Computed values

formula  symmetry  system  theory  remark  result  experiment
RaS₂SeSn  Cmcm  -  HSE06+D3  -  calculated band gap 1.0 eV  -
orthorhombic Ga2Se3  Imm2  -  an independent-particle absorption spectrum (r2SCAN, shifted to HSE06's gap)  -  calculated height of the onset of absorption above the band gap 0.46 eV; birefringence at 589 nm 0.075; refractive index at 589 nm 2.88  Ga2Se3 (F-43m): refractive index 2.7 (Wemple-DiDomenico fit to the index from reflectance below the gap)
Cs2MgGeTe4  C2  (130) surface  r2SCAN+rVV10  -  surface energy 0.2 J/m²  -
BeAl2GeN4  I-4  -  DFT-r2SCAN  -  calculated band gap 3.9 eV  -
magnesium boride (MgB₄)  Pnma  -  DFT-r2SCAN  -  volume 9 Å³ per atom  volume 9.04 Å³/atom (diffraction)
MgCu2Ge  Pnma  -  DFT-r2SCAN  -  plasma energy in r2SCAN 3.34 eV; resistivity at 300 K of a square wire 8 nm wide in r2SCAN 46.6 μΩ cm; phonon-limited resistivity at 77 K by Ziman's formula in r2SCAN 7.02 μΩ cm; Drude lifetime of the electrons at 300 K in r2SCAN 12.3 fs; rise of the phonon-limited resistivity with temperature at 300 K in r2SCAN 0.351 % per K; ratio of the highest to the lowest resistivity by direction 1.84  -
B₆LiSi  Imma  -  DFT-HSE06  -  calculated least direct gap 2.75 eV  -
CdS₄Sb₂  C2/m  -  r2SCAN+rVV10  -  density 4.27 g/cm³; cohesive energy 3.17 eV/atom  -
molybdenum carbide (Mo₃C₂)  R-3c  -  isotropic Eliashberg theory in r2SCAN  -  superconducting temperature by isotropic Eliashberg theory 25.2 K  Mo3C2 (hexagonal, P63/mmc): superconducting temperature 8 K
Be₆O₈Si  Pnma  -  DFT-r2SCAN  -  shear modulus 130 GPa; Young's modulus 316 GPa  -
neodymium tungsten oxide (Nd₂WO₆)  P2₁2₁2₁  -  DFT-HSE06  4f moments left out  net magnetic moment 0.0 μB per atom  -
thallium copper vanadium telluride (TlCu₂VTe₄)  Cc  -  r2SCAN+rVV10  -  density 6.48 g/cm³; cohesive energy 3.47 eV/atom  -
thallium zinc gold telluride (TlZn₂AuTe₄)  I-42m  (0 0 1) surface plane  DFT-r2SCAN  -  surface energy 0.3 J/m²  -
WAs2Te2  P3m1  -  r2SCAN+rVV10  -  bulk modulus 33 GPa  -
MgIn2SiP4  I-42m  carriers: electrons  PBEsol, with HSE06's band energies  -  acoustic phonons' share of the electrons' resistance, to the nearest 5% 5 %; electrons' density-of-states mass on HSE06's bands 0.41 mₑ  -
Mg3BiSb5  I212121  -  r2SCAN+rVV10  -  shear modulus 13 GPa; Young's modulus 34 GPa  -
Mn-Ni-Sn compound MnNiSn  Cmcm  -  DFT-r2SCAN  -  volume 15 Å³ per atom  -
KTaO3  Fd-3m  -  DFT-r2SCAN  -  density 6.02 g/cm³; cohesive energy 6.35 eV/atom  KTaO3 (cubic perovskite, Pm-3m): density 7.012 g/cm³
thulium silver selenide (TmAgSe₂)  P-3m1  -  DFT-r2SCAN  4f moments left out  net magnetic moment 0.0 μB per atom  -
HfZrO4  P-1  -  DFT-r2SCAN  -  net magnetic moment 0.0 μB per atom  -
AlAs₄Ga₇Sb₄  Pm  -  G0W0@r2SCAN, with spin-orbit coupling where it matters, averaged at 300 K, over all directions  -  mean hole mass by G0W0 0.22 mₑ  -
thallium copper oxide (TlCuO)  C2/c  -  r2SCAN+U  -  energy above competing phases 12 meV/atom  -
Be₁₆Mg₄S₃Se₁₇  P-4m2  -  r2SCAN+rVV10  -  volume 18 Å³ per atom  -
bismuth iron oxide (BiFeO₃)  Pna2₁  -  DFT-HSE06  -  formation energy -1.4 eV per atom  -